DFT results

Experiment gives Pb4V2O4(Se2O5)(SeO3)4 (Fdd2) a volume of 15.07 Å³/atom (296 K, diffraction). At the r²SCAN level, Pb4V2O4(Se2O5)(SeO3)4 (Fdd2) shows an atomic volume of 15.3 Å³ per atom.

In the lab, Na3MoO4Cl (P4/nmm) shows a volume of 16.66 Å³/atom (296 K, diffraction). According to r2SCANh, Na3MoO4Cl (P4/nmm) has an atomic volume of 16.3 Å³ per atom.

In experiments on AgI (F-43m), the volume is 34.31 Å³/atom (diffraction). According to RPBE, zinc-blende AgI has an atomic volume of 39.2 Å³ per atom.

Experiment gives Hf2Au (I4/mmm) a volume of 20.19 Å³/atom (diffraction). At the revPBE level, Hf2Au (I4/mmm) shows an atomic volume of 21.0 Å³ per atom.

In the lab, CaMg(CO3)2 (R-3) shows a volume of 10.69 Å³/atom (diffraction). According to r2SCANh, dolomite CaMg(CO3)2 has an atomic volume of 10.6 Å³ per atom.

In experiments on TlAgSe2 (P-31m), the volume is 28.01 Å³/atom (diffraction). At the vdW-DF-cx level, TlAgSe2 (No. 162) shows an atomic volume of 27.6 Å³ per atom.

In experiments on Na3Sb (P63/mmc), the volume is 29.48 Å³/atom (diffraction). According to B3LYP, hexagonal Na3Sb (No. 194) has an atomic volume of 29.8 Å³ per atom.

In the lab, PrFe4P12 (Im-3) shows a volume of 14.03 Å³/atom (diffraction). At the rev-vdW-DF2 level, filled skutterudite PrFe4P12 shows an atomic volume of 14.0 Å³ per atom.

According to optB88-vdW, Ag2WO4 (Pnn2) has an atomic volume of 13.7 Å³ per atom.

As measured, SrF2 (Fm-3m) has a volume of 16.26 Å³/atom (diffraction). At the r2SCAN, at 300 K with vibrations level, cubic SrF2 (Fm-3m) shows an atomic volume of 16.5 Å³ per atom.

Measurements on Ga2O3 (C2/m) find a volume of 10.44 Å³/atom (273 K, diffraction). At the r²SCAN level, β-Ga2O3 (No. 12) shows an atomic volume of 10.6 Å³ per atom.

Experimentally, BaZnF4 (Cmc21) has a volume of 14.79 Å³/atom (10 K, diffraction). According to PBEsol, BaZnF4 (Cmc21) has an atomic volume of 14.8 Å³ per atom.

As measured, TlCl (Pm-3m) has a volume of 29.68 Å³/atom (diffraction). At the revPBE level, TlCl (No. 221) shows an atomic volume of 32.1 Å³ per atom.

In experiments on CrF2 (P21/c), the volume is 12.96 Å³/atom (diffraction). At the AM05 level, CrF2 (No. 14) shows an atomic volume of 13.4 Å³ per atom.

In the lab, MgWO4 (P2/c) shows a volume of 10.98 Å³/atom (diffraction). At the r2SCAN0 level, monoclinic MgWO4 shows an atomic volume of 10.7 Å³ per atom.

Experiment gives Cd3P2 (Pn-3m) a volume of 22.25 Å³/atom (diffraction). According to PBEsol, alpha-Cd3P2 (P42/nmc) has an atomic volume of 23.1 Å³ per atom.

As measured, FeGe (P213) has a volume of 12.89 Å³/atom (diffraction). At the B3LYP level, hexagonal FeGe (No. 191) shows an atomic volume of 16.3 Å³ per atom.

In the lab, K2Mo3O10 (C2/c) shows a volume of 16.02 Å³/atom (diffraction). According to PBEsol, K2Mo3O10 (No. 15) has an atomic volume of 16.4 Å³ per atom.

In experiments on TiCr2 (P63/mmc), the volume is 14.05 Å³/atom (diffraction). According to r2SCAN+D3, C14 TiCr2 has an atomic volume of 13.1 Å³ per atom.

Experimentally, AlAs (F-43m) has a volume of 22.67 Å³/atom (diffraction). At the AM05 level, AlAs shows an atomic volume of 22.9 Å³ per atom.

As measured, Ca5(BO3)3F (Cm) has a volume of 12.59 Å³/atom (diffraction). At the r2SCANh level, Ca5(BO3)3F (No. 8) shows an atomic volume of 12.5 Å³ per atom.

Experimentally, BaHgSe2 (Pmc21) has a volume of 30.76 Å³/atom (153 K, diffraction). At the HSEsol level, BaHgSe2 (No. 26) shows an atomic volume of 30.5 Å³ per atom.

In experiments on Ba3Bi2TeO9 (P-3c1), the volume is 16.41 Å³/atom (diffraction). At the MS2 level, Ba3Bi2TeO9 (No. 165) shows an atomic volume of 16.4 Å³ per atom.

Measurements on KBaB5O9 (P21/c) find a volume of 12.29 Å³/atom (296 K, diffraction). At the PBE+D3 level, KBaB5O9 (No. 14) shows an atomic volume of 12.5 Å³ per atom.